{"formula": "IrCoAl2", "sg": "P4/mmm", "case": "(110) surface, 4.1 Å film", "xc": "MACE-MPA-0 (machine-learned potential)", "surface energy [J/m2]": 2.07}
{"formula": "trigonal SnSSe", "sg": "P3m1, no. 156", "case": "nanosheet, 1 layer", "xc": "LDA", "remark": "doubtful", "ionization potential [eV]": 6.19}
{"formula": "alpha-silver gallate", "case": "neutral Ga_{Ag} defect, 28-atom cell, from the pure elements", "xc": "MACE-MPA-0 (machine-learned potential)", "formation energy [eV]": -0.37}
{"formula": "alpha-SnSe", "sg": "Pnma", "case": "sheet, 2 layers", "xc": "rev-vdW-DF2", "cleavage energy [J/m2]": 0.51}
{"formula": "orthorhombic MnFe2Pt2Ni7", "sg": "Pmm2, no. 25", "case": "Cu_{Fe} defect (next to 12 Ni), 12.5% Cu", "xc": "PBE", "lattice constant a [Å]": 3.646, "lattice constant b [Å]": 3.675, "lattice constant c [Å]": 10.86, "mean distance from the doped site to its 12 nearest neighbours [Å]": 2.545, "change in volume per atom [%]": -0.077}
{"formula": "cubic barium titanium oxide", "expt.": "volume 13.14 Å³/atom (298 K, diffraction)", "xc": "r²SCAN", "volume [Å³/atom]": 12.7}
{"formula": "TiTaMo2Si8", "sg": "C222", "xc": "PET-OMat-S (machine-learned potential)", "formation energy [eV/atom]": -0.49}
{"formula": "trigonal ordered GaSe0.75S0.25", "sg": "P3m1, no. 156", "case": "C_{Ga} defect (site 4 of 4), under +2% of biaxial strain in the (0001) plane, 1 in 16", "xc": "PBE+D3(BJ)", "remark": "doubtful", "substitution energy [eV]": 4.80}
{"formula": "Si", "sg": "Ia-3", "case": "(110) surface, 9.3 Å film, hydrogen-capped", "xc": "WC", "ionization potential [eV]": 4.51}
{"formula": "rock-salt NaF", "sg": "Fm-3m", "expt.": "optical gap 10.71 eV", "xc": "HSE06", "computed widest gap near the Fermi level [eV]": 8.432, "computed gap between filled and empty levels [eV]": 8.432}
{"formula": "HfSnMoS6", "case": "nanosheet", "xc": "revPBE", "ionization potential [eV]": 5.63}
{"formula": "CoCu", "sg": "P-6m2", "case": "(11-20) surface, 7.4 Å film", "xc": "r²SCAN", "density of states within about 0.2 eV of the Fermi level [states/eV per atom]": 0.509, "spin polarisation near the Fermi level [%]": -45.49, "largest spin moment on one atom [μB]": 2.038}
{"formula": "monoclinic ordered Sn0.5Ge0.5O2(001) surface", "sg": "P21/c, no. 14", "case": "10.3 Å film", "xc": "PBE", "computed band gap [eV]": 1.04}
{"formula": "rhombohedral Li2TaNbO6", "sg": "R3, no. 146", "case": "Pb_{Li} defect (site 1 of 2), 1 in 8", "xc": "PBEsol", "remark": "doubtful", "net spin moment of the cell [μB]": 0.045, "largest spin moment on one atom [μB]": 0.008}
{"formula": "3R-molybdenum(IV) selenide", "sg": "R3m, no. 160", "case": "nanosheet, 3 layers", "xc": "optB86b-vdW", "remark": "doubtful", "ionization potential [eV]": 5.02}
{"formula": "tetragonal hafnium germanate(100) surface", "sg": "I-4m2, no. 119", "case": "5.8 Å film", "xc": "HSE06@PBE", "electron affinity [eV]": 3.69}
{"formula": "orthorhombic zirconium mononitride", "sg": "Immm, no. 71", "xc": "WC", "density of states within about 0.4 eV of the Fermi level [states/eV per atom]": 0.325}
{"formula": "monoclinic Mg4CdCuO6", "sg": "P2/m, no. 10", "case": "N_{O} defect (site 1 of 4), 16.7% N", "xc": "LDA", "remark": "doubtful: the moment doesn't fit the electron count, so bands are partly filled on this k-mesh", "net spin moment of the cell [μB]": 0.875, "largest spin moment on one atom [μB]": 0.325}
{"formula": "orthorhombic W2MoSi6", "sg": "C222, no. 21", "xc": "PBEsol", "volume [Å³/atom]": 13.3}
{"formula": "hexagonal ordered MoSe0.5Te1.5", "sg": "P-6m2, no. 187", "case": "neutral Vac_{Mo} defect (site 1 of 3), 36-atom cell, from the pure elements", "xc": "rev-vdW-DF2", "formation energy [eV]": 3.23}
{"formula": "tetragonal Co2NiSi6", "sg": "I4/mmm, no. 139", "xc": "PBEsol", "density of states within about 0.2 eV of the Fermi level [states/eV per atom]": 0.254}
{"formula": "orthorhombic perovskite strontium hafnium oxide(100) surface", "sg": "Pnma, no. 62", "case": "5.8 Å film", "xc": "PET-MAD-S 1.6+D3(BJ) (machine-learned potential)", "surface energy [J/m2]": 1.52}
{"formula": "orthorhombic thallous iodide", "case": "nanosheet, 3 layers", "expt.": "bulk TlI (Cmcm): band gap 2.87 eV (single crystal, 2 K, polarised reflectance)", "xc": "GLLB-SC", "computed band gap [eV]": 3.74}
{"formula": "monoclinic ordered Sn0.25Si0.75", "sg": "C2/m, no. 12", "xc": "GFN1-xTB (tight binding)", "elastic Debye temperature [K]": 370.6}